First-principles data

rock-salt SrS (space group Fm-3m), -0.8% uniaxial strain along [111] by mBEEF => volume 28.0 Å³ per atom; vs lab value: unstrained SrS (Fm-3m): volume 27.14 Å³/atom (diffraction)
MgGeSb2O8 (space group C2/m, monoclinic) by r²SCAN+rVV10 => volume 12.2 Å³ per atom